r2SCAN run on MgTe (P42/mnm) finished: atomic volume = 35.1 Å³ per atom [experiment: MgTe (P63mc): volume 33.00 Å³/atom (diffraction)]
PBEsol run on ordered Sn0.375Si0.625 (No. 215) (remark: without LO-TO splitting) finished: highest phonon wavenumber at q = 0 (without LO–TO splitting) = 424 1/cm